DFT results

compound & space group & case & lab value & functional & remark & result \\
\hline
Rh$_{2}$TaSbO$_{8}$ & Cmm2 & - & - & HSE06 & - & theoretical minimum direct band gap 2.66 eV \\
Nb$_{2}$Ru$_{3}$SnGe & R3m & - & - & r²SCAN & - & heat of formation -0.4 eV per atom \\
Cs$_{2}$HgPdI$_{6}$ & I4/mmm & - & - & HSEsol & - & theoretical minimum direct band gap 2.15 eV; density ρ 5.37 g/cm^3; formation energy ΔE$_{cp}$ relative to the most competing phases 19 meV per atom \\
YRh$_{3}$Si$_{2}$ & Imma & - & - & r²SCAN & - & density ρ 7.99 g/cm^3; formation energy ΔE$_{cp}$ relative to the most competing phases -51 meV per atom; E$_{coh}$ 6.09 eV per atom; density of states at the Fermi level 0.16 per eV per atom \\
BeF$_{2}$ (beryllium difluoride) & F-43m & - & BeF2 (amorphous): density = 1.986 g/cm³ (298 K); BeF2 (cristobalite): cohesive energy = 4.94 eV per atom & PBE & - & density ρ 1.19 g/cm^3; formation energy ΔE$_{cp}$ relative to the most competing phases 43 meV per atom; E$_{coh}$ 5.23 eV per atom \\
In$_{2}$Po$_{2}$Te & Imm2 & - & - & r2SCAN+rVV10 & - & density ρ 6.84 g/cm^3; formation energy ΔE$_{cp}$ relative to the most competing phases 8 meV per atom; E$_{coh}$ 2.84 eV per atom \\
Y3Pd2Si3 & Cmcm & - & - & r²SCAN & - & density ρ 5.96 g/cm^3; formation energy ΔE$_{cp}$ relative to the most competing phases 4 meV per atom; E$_{coh}$ 5.33 eV per atom; density of states at the Fermi level 0.30 per eV per atom \\
Cs$_{3}$HgI$_{5}$ & I4/mcm & - & - & PBE & - & volume per atom 53 Å^3/atom \\
Sn$_{4}$Se$_{3}$S & Pm & - & Sn4Se3S (alloy, Pnma): band gap = 0.94 eV (300 K) & HSE06+D3 & - & theoretical band gap E$_{g}$ 0.8 eV \\
Li$_{6}$MgHfO$_{6}$ & R3 & - & - & an optimally tuned hybrid with spin-orbit coupling & - & theoretical band gap E$_{g}$ 8.3 eV \\
Cs6Na2Te & Fm-3m & - & - & PBE & - & net spin moment 0.0 Bohr magnetons per atom \\
scheelite-type barium tungsten oxide & I4$_{1}$/a & - & density = 6.4 g/cm³ (tetragonal) & PBE0 & - & theoretical minimum direct band gap 7.24 eV; density ρ 6.30 g/cm^3; formation energy ΔE$_{cp}$ relative to the most competing phases -112 meV per atom \\
CrRuCl6 & P-31m & - & - & r2SCAN+U & - & volume per atom 26 Å^3/atom \\
CsCaAlF$_{6}$ & F-43m & - & - & r2SCAN0 & - & volume per atom 16 Å^3/atom \\
KAgPtF$_{6}$ & P3m1 & - & - & r²SCAN & - & volume per atom 14 Å^3/atom \\
BaYCo$_{4}$P$_{4}$ & P4/mmm & - & - & r²SCAN & the magnetic order is undecided & highest magnetic moment on any atom 0.76 μ_B; J$_{s}$ 0.22 T; spin polarization ratio at the Fermi energy (absolute value) 9 %; energy change from FM to the most stable non-FM ordering 0.0 meV per magnetic atom \\
Nowotny–Juza lithium zinc phosphide & - & - & - & r²SCAN & - & r2SCAN-calculated ε$_{inf}$ 8.81 \\
CaMgZnN2 & P3m1 & - & CaMgZnN2 (alloy, P-3m1): band gap = 2.45 eV (300 K, band-to-band photoluminescence peak) & evGW0 & - & theoretical band gap E$_{g}$ 2.7 eV \\
CeCoCu & Cmcm & - & - & r²SCAN & - & density ρ 8.86 g/cm^3; E$_{coh}$ 4.22 eV per atom; density of states at the Fermi level 0.994 per eV per atom \\
Mn$_{6}$PtAu$_{2}$ & I4/mmm & double counting: fixed, kelvin: 600 & - & PBEsol+DMFT at 600 K with a fixed double counting, paramagnetic & - & DMFT bandgap E$_{g}$ in the PM phase 0.0 eV; maximum single-axis long-lived local moment of the paramagnetic phase from DMFT 3.7 μ_B; highest DMFT-calculated instantaneous local moment along the quantization axis 3.87 μ_B \\
Nb$_{4}$Ni$_{2}$N & Fd-3m & - & - & r²SCAN & - & density ρ 8.59 g/cm^3; formation energy ΔE$_{cp}$ relative to the most competing phases -69 meV per atom; E$_{coh}$ 6.33 eV per atom; density of states at the Fermi level 0.58 per eV per atom \\
CaAuIn$_{2}$ & Cmcm & - & volume = 23.29 Å³/atom (diffraction) & r²SCAN & - & volume per atom 24 Å^3/atom \\
BaLa$_{2}$ZnO$_{5}$ & I4/mcm & - & - & r²SCAN & - & heat of formation -3.1 eV per atom \\
TlBi$_{2}$CuTe$_{4}$ & Cmc2$_{1}$ & - & - & r2SCAN+rVV10 & - & heat of formation -0.2 eV per atom \\